compound & space group & system & observed & theory & modulus of rigidity [GPa] & elastic modulus [GPa] \\
\hline
Fe2O(BO3) & P21/c & - & - & r2SCAN+U & 57 & 153 \\
cubic CuAl$_2$S$_4$ (copper aluminum sulfide) & Fd-3m, cubic & - & - & DFT-r2SCAN & 35 & 94 \\
Na4ZnO3 & Cc & no spin & - & r2SCAN+U & 20.8 & 55.1 \\
trigonal TaVC (tantalum vanadium carbide) & P3m1, trigonal & - & - & DFT-PBEsol & 120 & 310 \\
Na2O2 & P-62m & - & - & DFT-r2SCAN & 35 & 87 \\
Ba2PtH6 & Cmce & - & - & DFT-r2SCAN & 22 & 56 \\
orthorhombic Cs$_2$TiS$_3$ (cesium titanium sulfide) & Cmcm, orthorhombic & - & - & DFT-r2SCAN & 13 & 33 \\
AlMn$_2$B$_2$ MAB phase & Cmmm, orthorhombic & without spin polarization & AlMn2B2 (Cmmm): shear modulus = 102 GPa (with 9 to 12 vol% of impurity phases, at 300 K, by resonant ultrasound spectroscopy, on a polycrystal), Young's modulus = 243 GPa (with 9 to 12 vol% of impurity phases, at 300 K, by resonant ultrasound spectroscopy, on a polycrystal) & DFT-r2SCAN & 195 & 466 \\